Relaxed structures from a DFT study of Mn on Sb's site in Sb2S3 (Pnma)

They can include metastable forms and reference structures, such as a clean host or a free molecule. Learned potentials proposed many of the starting structures, and made any amorphous part.

A periodic cell (MnS36Sb23, charge +4), relaxed in HSE06:
60
Lattice="0 0 -11.2231 0 -11.4668 0 -11.522 0 0" pbc="T T T"
Sb -2.873 -10.21 -11.217
Mn -10.663 -10.013 -11.194
Sb -5.009 -7.026 -10.518
Sb -8.903 -7.031 -10.447
Sb -1.085 -7.048 -10.423
S -6.698 -1.01 -10.371
S -10.477 -0.914 -10.305
S -2.575 -1.489 -10.168
S -8.994 -9.455 -9.723
S -0.883 -9.458 -9.692
S -5.28 -9.322 -9.581
Sb -8.538 -1.922 -9.04
Sb -0.615 -2.279 -8.944
S -3.094 -6.546 -8.757
S -7.164 -6.407 -8.763
S -10.724 -6.481 -8.739
Sb -4.404 -2.424 -8.699
S -4.48 -0.365 -7.338
Sb -3.164 -8.476 -7.185
Sb -7.072 -8.435 -7.209
S -0.728 -0.394 -7.227
S -8.359 -0.278 -7.214
S -2.711 -3.369 -7.06
Sb -10.824 -8.546 -7.033
S -10.229 -3.475 -6.667
S -6.443 -3.443 -6.693
S -5.102 -7.388 -6.033
S -1.24 -7.406 -5.971
S -8.968 -7.363 -5.873
Sb -2.627 -1.204 -5.812
Sb -6.568 -1.227 -5.587
Sb -10.332 -1.313 -5.456
Sb -8.374 -4.426 -5.19
Sb -0.691 -4.548 -4.758
Sb -4.546 -4.597 -4.747
S -10.882 -9.98 -4.455
S -7.083 -9.943 -4.473
S -3.161 -10.037 -4.313
S -8.336 -2.3 -3.897
S -0.599 -2.301 -3.779
S -4.673 -2.391 -3.576
S -10.375 -5.392 -3.289
Sb -8.973 -8.866 -3.224
Sb -5.143 -8.917 -3.192
Sb -1.256 -8.891 -3.163
S -6.324 -5.435 -3.215
S -2.54 -5.191 -3.085
Sb -6.261 -3.395 -1.821
S -5.276 -10.886 -1.66
Sb -10.268 -3.57 -1.595
Sb -2.53 -3.149 -1.58
S -9.051 -10.791 -1.469
S -0.871 -10.75 -1.503
S -7.089 -7.865 -0.982
S -3.155 -7.946 -0.999
S -10.643 -7.976 -0.841
S -4.413 -4.157 -0.328
S -8.576 -4.735 -0.161
S -0.683 -4.23 -0.222
Sb -7.023 -10.171 -0.047

A periodic cell (MnS36Sb23, charge +4, net moment 4 μB), relaxed in HSE06:
60
Lattice="0 0 -11.2231 0 -11.4668 0 -11.522 0 0" pbc="T T T"
Mn -10.752 -10.148 -11.209
Sb -1.115 -7.056 -10.502
Sb -5.003 -6.981 -10.467
Sb -8.902 -7.055 -10.424
S -6.672 -0.984 -10.374
S -2.524 -1.51 -10.173
S -10.409 -1.071 -10.233
S -1.016 -9.447 -9.692
S -8.84 -9.407 -9.552
S -5.26 -9.281 -9.557
Sb -8.429 -1.99 -8.966
Sb -0.614 -2.373 -8.907
S -10.738 -6.504 -8.779
S -3.132 -6.49 -8.744
S -7.164 -6.374 -8.744
Sb -4.375 -2.4 -8.713
S -4.455 -0.342 -7.354
Sb -7.062 -8.421 -7.236
Sb -3.191 -8.417 -7.169
S -0.7 -0.438 -7.239
S -8.316 -0.282 -7.204
Sb -10.84 -8.537 -7.052
S -2.723 -3.366 -7.024
S -10.186 -3.459 -6.695
S -6.414 -3.431 -6.686
S -1.231 -7.374 -5.979
S -5.109 -7.335 -5.99
S -8.989 -7.357 -5.908
Sb -2.623 -1.186 -5.809
Sb -6.534 -1.215 -5.571
Sb -10.317 -1.309 -5.457
Sb -8.342 -4.424 -5.183
Sb -0.662 -4.551 -4.752
Sb -4.517 -4.589 -4.745
S -7.12 -9.957 -4.478
S -10.909 -9.997 -4.445
S -3.254 -9.982 -4.412
S -8.305 -2.294 -3.898
S -0.583 -2.292 -3.797
S -4.646 -2.379 -3.557
Sb -8.997 -8.843 -3.257
S -10.331 -5.377 -3.285
Sb -5.198 -8.894 -3.229
Sb -1.334 -8.941 -3.172
S -6.312 -5.414 -3.21
S -2.502 -5.197 -3.08
Sb -6.224 -3.379 -1.817
S -5.301 -10.867 -1.673
S -1.143 -10.891 -1.626
Sb -10.219 -3.56 -1.581
Sb -2.493 -3.146 -1.577
S -8.978 -10.802 -1.518
S -3.2 -7.98 -1.012
S -7.138 -7.856 -0.958
S -10.667 -7.887 -0.862
S -4.384 -4.151 -0.332
S -8.555 -4.747 -0.153
S -0.637 -4.23 -0.236
Sb -3.005 -10.249 -0.018
Sb -7.024 -10.14 -0.009

A periodic cell (MnS36Sb23, charge -1, net moment 5 μB), relaxed in DD-RSH-CAM:
60
Lattice="0 0 -11.2231 0 -11.4668 0 -11.522 0 0" pbc="T T T"
Sb -9.648 -6.955 -10.643
Sb -1.842 -6.95 -10.638
Sb -5.743 -6.909 -10.365
S -5.795 -1.472 -10.121
S -9.641 -1.428 -10.134
S -1.957 -1.448 -10.128
S -9.676 -9.192 -9.613
S -1.821 -9.191 -9.62
S -5.752 -9.145 -9.416
Sb -3.87 -2.555 -8.881
Sb -7.722 -2.542 -8.89
Sb -0.03 -2.534 -8.898
S -11.511 -6.268 -8.827
S -7.675 -6.251 -8.735
S -3.818 -6.262 -8.733
S -7.711 -0.562 -7.35
S -3.857 -0.568 -7.351
S -0.021 -0.559 -7.349
Sb -11.496 -8.189 -7.23
Sb -7.659 -8.226 -7.244
Sb -3.816 -8.237 -7.234
S -9.619 -3.445 -6.574
S -5.776 -3.437 -6.599
S -1.923 -3.446 -6.579
S -9.596 -7.156 -5.944
S -5.732 -7.239 -5.931
S -1.878 -7.161 -5.945
Sb -9.628 -1.187 -5.617
Sb -5.791 -1.192 -5.615
Sb -1.953 -1.189 -5.619
Sb -7.69 -4.554 -4.849
Sb -3.839 -4.554 -4.845
Sb -0.003 -4.552 -4.832
S -7.71 -10.062 -4.549
S -3.823 -10.074 -4.544
S -0.009 -10.071 -4.53
S -7.688 -2.302 -3.884
S -3.861 -2.299 -3.888
S -0.012 -2.301 -3.859
Sb -5.77 -9.049 -3.258
Sb -9.615 -9.027 -3.24
Sb -1.925 -9.037 -3.238
S -9.589 -5.159 -3.102
S -5.761 -5.183 -3.109
S -1.937 -5.156 -3.101
S -9.664 -10.952 -1.655
S -5.757 -10.991 -1.733
S -1.845 -10.955 -1.64
Sb -9.582 -3.154 -1.592
Sb -5.754 -3.199 -1.574
Sb -1.925 -3.151 -1.587
S -11.507 -7.751 -1.131
S -7.671 -8.073 -1.024
S -3.838 -8.072 -1.018
S -7.675 -4.264 -0.327
S -3.826 -4.265 -0.325
S -11.512 -4.188 -0.318
Mn -11.507 -10.01 -0.091
Sb -7.765 -10.303 -0.021
Sb -3.741 -10.299 -0.01

A periodic cell (MnS36Sb23, charge -2, net moment 2 μB), relaxed in DD-RSH-CAM:
60
Lattice="0 0 -11.2231 0 -11.4668 0 -11.522 0 0" pbc="T T T"
Sb -7.822 -10.288 -11.211
Sb -1.811 -6.962 -10.649
Sb -9.628 -6.909 -10.647
Sb -5.72 -6.935 -10.36
S -5.782 -1.505 -10.154
S -1.978 -1.488 -10.158
S -9.6 -1.416 -10.187
S -9.713 -9.208 -9.657
S -1.77 -9.211 -9.658
S -5.755 -9.169 -9.402
Sb -0.01 -2.541 -8.959
Sb -7.763 -2.574 -8.936
Sb -3.886 -2.568 -8.879
S -11.492 -6.285 -8.827
S -7.676 -6.274 -8.729
S -3.812 -6.294 -8.722
S -7.745 -0.589 -7.395
S -3.865 -0.563 -7.4
S -0.006 -0.571 -7.4
Sb -7.647 -8.254 -7.249
Sb -3.811 -8.265 -7.227
Sb -11.489 -8.214 -7.219
S -9.63 -3.467 -6.552
S -5.795 -3.442 -6.638
S -1.898 -3.442 -6.625
S -1.869 -7.166 -5.956
S -5.73 -7.273 -5.933
S -9.594 -7.168 -5.944
Sb -1.963 -1.192 -5.654
Sb -9.645 -1.192 -5.643
Sb -5.805 -1.208 -5.643
Sb -7.688 -4.534 -4.817
Sb -3.839 -4.531 -4.834
Sb -0.006 -4.514 -4.81
S -7.715 -10.074 -4.512
S -3.796 -10.072 -4.529
S -0.004 -10.059 -4.52
S -3.872 -2.245 -3.968
S -7.669 -2.268 -3.905
S -0.046 -2.26 -3.871
Sb -5.765 -9.054 -3.224
Sb -9.613 -9.009 -3.246
Sb -1.923 -9.016 -3.242
S -9.585 -5.128 -3.09
S -5.732 -5.129 -3.099
S -1.972 -5.114 -3.086
S -5.735 -11.003 -1.727
S -9.73 -10.9 -1.612
S -1.786 -10.915 -1.61
Sb -9.573 -3.155 -1.5
Sb -5.689 -3.176 -1.459
Sb -2.004 -3.149 -1.47
S -11.499 -7.695 -1.133
S -7.654 -8.073 -1.028
S -3.84 -8.084 -1.016
S -7.714 -4.29 -0.301
S -3.857 -4.343 -0.274
S -11.502 -4.196 -0.297
Mn -11.512 -9.95 -0.096
Sb -3.73 -10.336 -0.029

A periodic cell (MnS36Sb23, charge -3, net moment 5 μB), relaxed in DD-RSH-CAM:
60
Lattice="0 0 -11.2231 0 -11.4668 0 -11.522 0 0" pbc="T T T"
S -10.396 -0.957 -10.808
Sb -9.585 -6.969 -10.651
Sb -1.762 -7.022 -10.735
Sb -5.663 -6.924 -10.406
S -2.288 -1.436 -10.231
S -6.028 -1.517 -10.05
S -1.79 -9.26 -9.67
S -9.614 -9.177 -9.617
S -5.727 -9.145 -9.434
Sb -4.039 -2.584 -9.009
Sb -10.945 -2.451 -9.016
S -11.488 -6.297 -8.873
S -7.642 -6.261 -8.788
S -3.764 -6.294 -8.777
Sb -7.901 -2.794 -8.634
Sb -7.61 -8.253 -7.312
Sb -11.459 -8.205 -7.27
Sb -3.787 -8.241 -7.26
S -7.757 -0.699 -7.282
S -11.362 -0.629 -7.293
S -3.891 -0.643 -7.311
S -1.924 -3.543 -6.488
S -5.761 -3.531 -6.389
S -9.547 -3.513 -6.329
S -5.692 -7.214 -5.987
S -1.842 -7.154 -5.985
S -9.561 -7.148 -6.031
Sb -1.945 -1.291 -5.621
Sb -5.725 -1.263 -5.539
Sb -9.6 -1.19 -5.508
S -7.655 -9.964 -4.669
Sb -7.715 -4.595 -4.689
Sb -3.848 -4.571 -4.696
Sb -0.138 -4.608 -4.655
S -11.491 -9.999 -4.556
S -3.784 -10.039 -4.568
S -3.826 -2.272 -3.797
S -0.056 -2.313 -3.776
S -7.635 -2.367 -3.67
Sb -9.543 -8.892 -3.368
Sb -5.725 -9.023 -3.307
Sb -1.892 -8.992 -3.237
S -9.637 -5.208 -2.989
S -5.717 -5.189 -2.919
S -1.962 -5.127 -2.934
S -9.545 -10.852 -1.888
S -5.761 -11.001 -1.829
S -1.836 -10.961 -1.706
Sb -9.681 -3.114 -1.588
Sb -5.817 -3.156 -1.459
Sb -1.957 -3.015 -1.253
S -3.803 -8.086 -1.066
S -7.621 -8.048 -1.071
S -11.459 -7.909 -1.117
Sb -7.751 -10.331 -0.173
S -3.851 -4.297 -0.203
S -11.506 -4.249 -0.237
S -7.771 -4.182 -0.249
Mn -11.442 -10.228 -0.059
Sb -3.668 -10.357 -0.031

A periodic cell (MnS36Sb23, charge +4), relaxed in DD-RSH-CAM with forces of up to 0.12 eV/Å left:
60
Lattice="0 0 -11.2231 0 -11.4668 0 -11.522 0 0" pbc="T T T"
Sb -4.072 -10.324 -11.091
Sb -5.88 -6.999 -10.565
Sb -2.064 -6.896 -10.554
Sb -9.676 -6.816 -10.375
S -1.852 -1.451 -10.112
S -9.528 -1.41 -10.145
S -5.687 -1.399 -10.095
S -9.951 -9.222 -9.865
S -1.71 -9.227 -9.844
S -5.871 -9.215 -9.503
Sb -11.447 -2.563 -8.945
Sb -7.622 -2.517 -8.899
Sb -3.769 -2.546 -8.888
S -7.836 -6.407 -8.775
S -3.824 -6.348 -8.824
S -0.027 -6.222 -8.779
S -11.439 -0.57 -7.39
S -7.63 -0.556 -7.325
S -3.727 -0.547 -7.341
Sb -3.814 -8.239 -7.175
Sb -0.048 -8.178 -7.199
Sb -7.727 -8.386 -7.004
S -1.846 -3.489 -6.651
S -9.54 -3.479 -6.584
S -5.698 -3.417 -6.575
S -5.776 -7.172 -6.034
S -1.91 -7.1 -5.962
S -9.625 -7.163 -5.903
Sb -1.825 -1.242 -5.742
Sb -9.513 -1.224 -5.645
Sb -5.687 -1.204 -5.542
Sb -7.615 -4.507 -4.862
Sb -11.456 -4.498 -4.751
Sb -3.757 -4.499 -4.802
S -11.495 -10.051 -4.651
S -7.74 -9.949 -4.498
S -3.654 -9.78 -4.42
S -11.453 -2.257 -3.76
S -7.599 -2.261 -3.836
S -3.773 -2.249 -3.821
Sb -9.663 -8.837 -3.35
Sb -1.72 -9.542 -3.092
S -5.683 -5.177 -3.105
S -9.545 -5.15 -3.095
S -1.895 -5.147 -3.079
Sb -5.833 -8.866 -2.989
S -5.813 -10.972 -1.732
S -0.521 -7.991 -1.694
S -9.968 -10.742 -1.624
Sb -9.558 -3.164 -1.563
Sb -5.704 -3.223 -1.555
Sb -1.868 -3.159 -1.545
S -1.746 -11.172 -1.4
S -7.69 -8.065 -1.093
S -3.952 -8.111 -0.989
S -11.458 -4.266 -0.346
S -7.625 -4.297 -0.347
S -3.78 -4.295 -0.315
Mn -0.118 -9.849 -0.243
Sb -7.973 -10.3 -0.03

A periodic cell (MnS36Sb23, charge +4, net moment 4 μB), relaxed in DD-RSH-CAM:
60
Lattice="0 0 -11.2231 0 -11.4668 0 -11.522 0 0" pbc="T T T"
Sb -4.051 -10.188 -11.101
Sb -5.896 -6.942 -10.562
Sb -2.116 -6.908 -10.543
Sb -9.674 -6.857 -10.317
S -1.86 -1.478 -10.129
S -9.535 -1.406 -10.132
S -5.643 -1.366 -10.126
S -9.836 -9.243 -9.695
S -1.909 -9.212 -9.639
S -5.813 -9.156 -9.483
Sb -11.452 -2.563 -8.929
Sb -3.772 -2.55 -8.897
Sb -7.604 -2.469 -8.898
S -3.849 -6.251 -8.819
S -7.808 -6.373 -8.746
S -11.519 -6.226 -8.726
S -11.465 -0.571 -7.392
S -3.743 -0.538 -7.367
S -7.607 -0.524 -7.333
Sb -3.795 -8.191 -7.218
Sb -0.034 -8.183 -7.191
Sb -7.708 -8.351 -7.021
S -1.864 -3.487 -6.676
S -9.529 -3.454 -6.614
S -5.711 -3.413 -6.612
S -5.765 -7.148 -6.014
S -1.893 -7.102 -5.953
S -9.606 -7.216 -5.862
Sb -1.848 -1.242 -5.756
Sb -9.538 -1.216 -5.618
Sb -5.708 -1.191 -5.586
Sb -7.631 -4.496 -4.896
Sb -11.483 -4.517 -4.794
Sb -3.787 -4.494 -4.793
S -11.509 -10.141 -4.599
S -7.628 -9.971 -4.506
S -3.671 -9.757 -4.465
S -7.611 -2.259 -3.857
S -11.45 -2.27 -3.81
S -3.783 -2.25 -3.817
Sb -9.662 -8.94 -3.244
Sb -1.755 -9.585 -3.086
Sb -5.839 -8.851 -3.093
S -9.554 -5.157 -3.136
S -5.695 -5.17 -3.116
S -1.908 -5.146 -3.111
S -0.552 -7.975 -1.817
S -9.753 -10.914 -1.695
S -5.732 -10.917 -1.705
Sb -9.56 -3.181 -1.592
Sb -5.7 -3.21 -1.571
Sb -1.869 -3.17 -1.554
S -1.983 -11.256 -1.413
S -7.691 -8.076 -1.066
S -3.909 -8 -0.979
S -11.456 -4.293 -0.374
S -7.628 -4.297 -0.372
S -3.779 -4.304 -0.326
Mn -0.123 -9.975 -0.149
Sb -7.948 -10.32 -0.03

A periodic cell (MnS36Sb23, charge +2), relaxed in DD-RSH-CAM:
60
Lattice="0 0 -11.2231 0 -11.4668 0 -11.522 0 0" pbc="T T T"
S -3.075 -4.787 -11.221
Sb -9.972 -6.84 -10.603
Sb -6.088 -6.976 -10.487
Sb -2.232 -7.024 -10.47
S -5.577 -1.522 -10.174
S -9.47 -1.406 -10.213
S -1.768 -1.436 -10.086
S -10.069 -9.231 -9.808
S -1.882 -9.333 -9.662
S -5.996 -9.205 -9.48
Sb -11.363 -2.531 -8.965
Sb -7.526 -2.519 -8.979
S -0.34 -6.277 -8.887
S -7.938 -6.311 -8.78
Sb -3.678 -2.551 -8.809
S -3.947 -6.441 -8.731
S -7.541 -0.532 -7.426
Sb -7.841 -8.283 -7.293
S -11.3 -0.562 -7.336
S -3.701 -0.555 -7.336
Sb -3.995 -8.436 -7.216
Sb -0.155 -8.287 -7.142
S -5.64 -3.465 -6.607
S -1.741 -3.429 -6.622
S -9.325 -3.464 -6.471
S -5.891 -7.319 -6.032
S -2.087 -7.264 -5.957
S -9.773 -7.123 -6.019
Sb -9.409 -1.12 -5.788
Sb -5.482 -1.21 -5.658
Sb -1.701 -1.251 -5.496
Sb -3.596 -4.561 -4.946
Sb -7.488 -4.614 -4.831
Sb -11.281 -4.541 -4.835
S -0.137 -9.966 -4.614
S -3.945 -10.1 -4.507
S -7.906 -9.984 -4.443
S -3.678 -2.313 -3.939
S -11.438 -2.3 -3.829
S -7.295 -2.444 -3.621
Sb -2.076 -8.932 -3.349
Sb -9.793 -8.847 -3.312
Sb -5.917 -9.005 -3.221
S -1.745 -5.261 -3.188
S -5.501 -5.375 -3.145
S -9.461 -5.122 -3.097
Sb -5.72 -3.33 -1.838
S -5.871 -10.96 -1.725
S -10.1 -10.672 -1.598
Sb -9.419 -3.062 -1.607
S -1.823 -10.751 -1.542
Sb -1.703 -3.411 -1.538
S -7.835 -7.998 -1.048
S -0.43 -7.631 -0.951
S -3.966 -8.027 -0.905
S -7.572 -4.221 -0.393
S -11.224 -4.181 -0.294
Mn -0.257 -9.783 -0.11
Sb -3.959 -10.352 -0.026
Sb -8.06 -10.238 -0.026

A periodic cell (MnS36Sb23, charge +2, net moment 4 μB), relaxed in DD-RSH-CAM:
60
Lattice="0 0 -11.2231 0 -11.4668 0 -11.522 0 0" pbc="T T T"
Sb -8.113 -10.212 -11.166
Sb -10.015 -6.88 -10.645
Sb -2.268 -7.089 -10.443
Sb -6.107 -6.86 -10.382
S -5.531 -1.58 -10.181
S -9.435 -1.423 -10.235
S -1.723 -1.464 -10.135
S -9.943 -9.158 -9.619
S -2.047 -9.308 -9.457
S -6.176 -9.042 -9.243
Sb -11.323 -2.559 -9.003
Sb -7.495 -2.537 -8.991
S -0.413 -6.218 -8.904
Sb -3.626 -2.584 -8.857
S -3.965 -6.38 -8.702
S -7.928 -6.089 -8.73
Sb -7.796 -8.115 -7.372
S -11.274 -0.576 -7.369
S -7.507 -0.551 -7.447
S -3.638 -0.608 -7.357
Sb -4.016 -8.427 -7.218
Sb -0.228 -8.147 -7.203
S -5.597 -3.509 -6.625
S -1.612 -3.501 -6.61
S -9.323 -3.462 -6.474
S -5.879 -7.264 -5.991
S -2.16 -7.279 -5.925
S -10.068 -6.879 -5.934
Sb -9.38 -1.095 -5.81
Sb -5.414 -1.243 -5.658
Sb -1.632 -1.274 -5.515
Sb -3.516 -4.595 -4.995
Sb -7.378 -4.646 -4.857
Sb -11.152 -4.501 -4.832
S -4.025 -10.098 -4.6
S -0.173 -10.043 -4.548
S -7.944 -9.919 -4.497
S -3.625 -2.344 -3.97
S -11.374 -2.248 -3.82
S -7.253 -2.455 -3.655
Sb -2.137 -9.023 -3.356
Sb -5.952 -9.011 -3.262
S -1.62 -5.294 -3.267
Sb -9.838 -8.931 -3.219
S -5.449 -5.362 -3.173
S -9.431 -5.121 -3.097
Sb -5.676 -3.304 -1.854
S -5.906 -10.967 -1.76
S -2.081 -10.956 -1.697
S -9.956 -10.824 -1.604
Sb -1.68 -3.445 -1.568
Sb -9.391 -3.03 -1.62
S -7.873 -7.987 -0.999
S -0.488 -7.588 -0.932
S -4.039 -8.041 -0.828
S -7.539 -4.211 -0.437
S -11.197 -4.158 -0.312
Sb -3.975 -10.423 -0.145
S -3.08 -4.831 -0.082
Mn -0.323 -9.999 -0.044

A periodic cell (MnS36Sb23, charge -4), relaxed in DD-RSH-CAM with forces of up to 0.13 eV/Å left:
60
Lattice="0 0 -11.2231 0 -11.4668 0 -11.522 0 0" pbc="T T T"
Sb -9.64 -6.972 -10.755
Sb -1.767 -7.017 -10.8
S -10.489 -0.837 -10.814
Sb -5.675 -6.965 -10.414
S -2.287 -1.458 -10.183
S -6.03 -1.502 -10.003
S -1.625 -9.31 -9.826
S -9.662 -9.192 -9.744
S -5.721 -9.171 -9.407
Sb -10.937 -2.399 -9.051
Sb -4.045 -2.606 -8.975
S -11.49 -6.296 -8.926
S -7.612 -6.274 -8.802
S -3.733 -6.347 -8.812
Sb -7.884 -2.795 -8.669
Sb -7.579 -8.27 -7.376
Sb -3.763 -8.276 -7.29
Sb -11.441 -8.185 -7.295
S -7.765 -0.717 -7.254
S -3.894 -0.657 -7.282
S -11.382 -0.616 -7.285
S -1.933 -3.558 -6.437
S -5.764 -3.535 -6.353
S -9.588 -3.522 -6.302
S -9.551 -7.125 -6.064
S -5.664 -7.286 -6.009
S -1.833 -7.149 -6.015
Sb -1.98 -1.284 -5.624
Sb -5.766 -1.275 -5.479
Sb -9.622 -1.184 -5.515
S -7.682 -9.995 -4.655
Sb -3.857 -4.574 -4.667
S -11.477 -9.982 -4.598
Sb -7.76 -4.59 -4.642
Sb -0.112 -4.601 -4.594
S -3.748 -10.093 -4.548
S -3.835 -2.271 -3.772
S -7.64 -2.338 -3.673
S -0.066 -2.311 -3.703
Sb -9.54 -8.88 -3.392
Sb -5.726 -9.108 -3.244
Sb -1.883 -9.046 -3.237
S -5.744 -5.17 -2.891
S -9.631 -5.148 -2.925
S -1.979 -5.118 -2.882
S -9.666 -10.798 -1.856
S -5.782 -11.067 -1.825
S -1.651 -10.941 -1.654
Sb -9.728 -2.968 -1.528
Sb -5.839 -3.13 -1.431
Sb -1.98 -3.002 -1.254
S -7.608 -8.078 -1.099
S -3.789 -8.124 -1.082
S -11.447 -7.931 -1.111
Sb -7.869 -10.353 -0.173
Mn -11.36 -10.149 -0.206
S -3.886 -4.278 -0.178
S -11.505 -4.214 -0.248
S -7.786 -4.121 -0.212
Sb -3.49 -10.39 -0.018

A periodic cell (MnS36Sb23, charge -4, net moment 4 μB), relaxed in DD-RSH-CAM:
60
Lattice="0 0 -11.2231 0 -11.4668 0 -11.522 0 0" pbc="T T T"
S -10.412 -0.968 -10.826
Sb -9.622 -7 -10.689
Sb -1.786 -7.03 -10.703
Sb -5.686 -6.926 -10.382
S -2.274 -1.454 -10.21
S -6.01 -1.53 -10.033
S -1.817 -9.274 -9.681
S -9.638 -9.195 -9.635
S -5.743 -9.164 -9.456
Sb -4.028 -2.603 -8.991
Sb -10.924 -2.455 -9.014
S -11.505 -6.319 -8.865
S -7.616 -6.261 -8.764
S -3.764 -6.308 -8.761
Sb -7.895 -2.802 -8.619
Sb -7.599 -8.239 -7.269
S -7.746 -0.697 -7.288
S -3.876 -0.655 -7.299
S -11.339 -0.63 -7.301
Sb -11.461 -8.212 -7.234
Sb -3.772 -8.238 -7.202
S -1.912 -3.553 -6.476
S -5.758 -3.537 -6.388
S -9.531 -3.513 -6.327
S -5.694 -7.202 -5.961
S -9.593 -7.134 -6.03
S -1.887 -7.152 -5.949
Sb -1.931 -1.302 -5.601
Sb -5.711 -1.27 -5.532
Sb -9.584 -1.173 -5.517
S -7.646 -9.98 -4.704
Sb -7.7 -4.597 -4.677
Sb -3.824 -4.589 -4.672
S -11.472 -10.009 -4.604
S -3.791 -10.046 -4.591
Sb -0.123 -4.609 -4.641
S -3.8 -2.266 -3.794
S -0.028 -2.313 -3.765
S -7.614 -2.368 -3.655
Sb -5.767 -9.006 -3.373
Sb -9.573 -8.906 -3.447
Sb -1.939 -9.005 -3.298
S -9.625 -5.21 -2.977
S -5.692 -5.188 -2.901
S -1.953 -5.12 -2.922
S -9.555 -10.845 -1.911
S -5.786 -10.968 -1.847
S -1.864 -10.95 -1.734
Sb -9.675 -3.102 -1.588
Sb -5.803 -3.144 -1.45
Sb -1.941 -2.984 -1.215
S -3.81 -8.074 -1.079
S -7.63 -8.028 -1.069
S -11.453 -7.877 -1.12
S -7.75 -4.176 -0.25
Sb -7.765 -10.311 -0.185
S -11.489 -4.253 -0.245
S -3.833 -4.289 -0.195
Sb -3.71 -10.322 -0.055
Mn -11.464 -10.22 -0.091

A periodic cell (MnS36Sb23, charge +4, net moment 2 μB), relaxed in DD-RSH-CAM with forces of up to 0.11 eV/Å left:
60
Lattice="0 0 -11.2231 0 -11.4668 0 -11.522 0 0" pbc="T T T"
Sb -7.911 -10.347 -11.205
Sb -9.758 -7.162 -10.473
Sb -5.875 -6.936 -10.511
Sb -1.97 -7.068 -10.435
S -9.502 -1.439 -10.163
S -5.649 -1.439 -10.154
S -1.858 -1.407 -10.161
S -9.816 -9.414 -9.568
S -1.975 -9.369 -9.603
S -5.747 -9.188 -9.532
Sb -11.453 -2.544 -8.955
Sb -7.584 -2.543 -8.931
Sb -3.739 -2.549 -8.929
S -7.851 -6.377 -8.815
S -0.083 -6.39 -8.794
S -3.798 -6.294 -8.781
S -11.447 -0.554 -7.384
S -7.604 -0.583 -7.379
S -3.751 -0.585 -7.353
Sb -7.749 -8.312 -7.164
Sb -3.876 -8.278 -7.199
Sb -0.064 -8.357 -7.056
S -9.555 -3.476 -6.6
S -5.695 -3.481 -6.589
S -1.807 -3.486 -6.6
S -5.827 -7.136 -6.053
S -9.675 -7.198 -5.946
S -1.927 -7.178 -5.915
Sb -9.522 -1.204 -5.683
Sb -1.834 -1.209 -5.666
Sb -5.672 -1.234 -5.604
Sb -7.61 -4.518 -4.832
Sb -3.761 -4.519 -4.834
Sb -11.463 -4.405 -4.73
S -3.908 -9.956 -4.61
S -0.077 -10.06 -4.545
S -7.741 -9.998 -4.521
S -3.775 -2.267 -3.865
S -7.606 -2.277 -3.838
S -11.445 -2.171 -3.795
Sb -1.996 -8.952 -3.314
Sb -5.803 -8.918 -3.317
Sb -9.681 -8.992 -3.243
S -5.695 -5.194 -3.116
S -9.593 -5.138 -3.091
S -1.811 -5.118 -3.087
S -5.774 -10.876 -1.756
S -9.762 -10.917 -1.664
S -2.018 -10.899 -1.686
Sb -5.693 -3.23 -1.576
Sb -9.54 -3.126 -1.543
Sb -1.848 -3.118 -1.516
S -3.846 -7.863 -1.051
S -0.081 -7.661 -1.012
S -7.811 -8.033 -0.932
S -7.63 -4.306 -0.363
S -3.726 -4.313 -0.34
S -11.443 -4.177 -0.278
Sb -3.912 -10.117 -0.127
Mn -0.132 -10.048 -0.134

A periodic cell (MnS36Sb23, charge +2, net moment 2 μB), relaxed in DD-RSH-CAM:
60
Lattice="0 0 -11.2231 0 -11.4668 0 -11.522 0 0" pbc="T T T"
Sb -9.709 -7.11 -10.474
Sb -1.945 -7.094 -10.469
Sb -5.825 -6.952 -10.499
S -9.563 -1.41 -10.147
S -5.723 -1.444 -10.142
S -1.899 -1.43 -10.145
S -9.763 -9.353 -9.565
S -1.854 -9.318 -9.554
S -5.809 -9.138 -9.433
Sb -11.485 -2.518 -8.932
Sb -7.644 -2.513 -8.906
Sb -3.799 -2.532 -8.896
S -7.868 -6.291 -8.828
S -3.765 -6.3 -8.795
S -0.038 -6.316 -8.824
S -11.481 -0.555 -7.352
S -7.641 -0.553 -7.36
S -3.797 -0.567 -7.354
Sb -7.729 -8.276 -7.237
Sb -3.857 -8.287 -7.238
Sb -0.023 -8.268 -7.124
S -9.564 -3.453 -6.597
S -5.726 -3.457 -6.607
S -1.871 -3.461 -6.606
S -5.798 -7.138 -6.096
S -1.926 -7.164 -5.959
S -9.644 -7.152 -5.946
Sb -9.565 -1.194 -5.637
Sb -5.712 -1.21 -5.624
Sb -1.87 -1.207 -5.625
Sb -11.474 -4.515 -4.811
Sb -7.655 -4.517 -4.82
Sb -3.781 -4.531 -4.832
S -7.732 -9.972 -4.566
S -3.876 -9.975 -4.58
S -0.038 -10.037 -4.556
S -11.484 -2.267 -3.853
S -3.808 -2.29 -3.866
S -7.631 -2.283 -3.848
Sb -9.651 -8.984 -3.275
Sb -1.957 -9.004 -3.269
Sb -5.793 -8.947 -3.297
S -5.72 -5.2 -3.112
S -1.872 -5.152 -3.102
S -9.571 -5.148 -3.09
S -5.793 -10.891 -1.766
S -9.712 -10.897 -1.666
S -1.923 -10.923 -1.671
Sb -5.711 -3.228 -1.565
Sb -1.876 -3.151 -1.56
Sb -9.546 -3.131 -1.571
S -7.758 -8.023 -0.951
S -3.852 -8.018 -0.955
S -0.057 -7.674 -1.043
S -7.654 -4.281 -0.331
S -3.76 -4.315 -0.329
S -11.461 -4.187 -0.301
Mn -0.063 -10.041 -0.107
Sb -7.818 -10.327 -0.005
Sb -3.835 -10.331 -0.03
